compound  symmetry  system  functional  remark  volume per atom [Å3/atom]  measured
orthorhombic GaAl3P2As2  Cmm2  -  DFT (PBEsol)  -  21.6  -
orthorhombic OsFeNi4  Pmmm  -  DFT (PBEsol)  -  11.2  -
monoclinic In2AlGa5P6Bi2  Pm  -  DFT (r2SCAN)  -  24.3  -
trigonal Cd5ZnSSe5  P3m1  under biaxial strain of -3% in the (0001) plane  SevenNet-0 (machine-learned potential)  -  27.3  -
trigonal zinc monoxide  P3m1  uniaxial strain ∥ [11-20]: +2.4%  DFT (r2SCAN)  -  11.9  unstrained ZnO (P63mc): volume = 11.90 Å³/atom (298 K, diffraction)
Be4ZnTe5  I-4m2  -  GFN1-xTB (tight binding)  -  22.8  -
hcp aluminium  -  uniaxial strain ∥ [0001]: +1.6%  OFR2  doubtful: the k-mesh, or the interpolation on it, may be too coarse  16.1  unstrained Al (Fm-3m): volume = 16.41 Å³/atom (diffraction)
cubic AuRh7  Fm-3m  uniaxial strain ∥ [110]: +1.2%  DFT (r2SCAN)  -  14.2  -
triclinic C6H8N3S5Re  P-1  -  DFT (LDA)  -  12.3  -
trigonal LaIrBiO6  P-31c  -  DFT (r2SCAN)  -  14.8  -
Ni2AuCuSn4  P-3m1  -  DFT (r2SCAN)  -  18.6  -
Zn2TiSe4  I-42m  -  SevenNet-0 (machine-learned potential)  -  25.7  -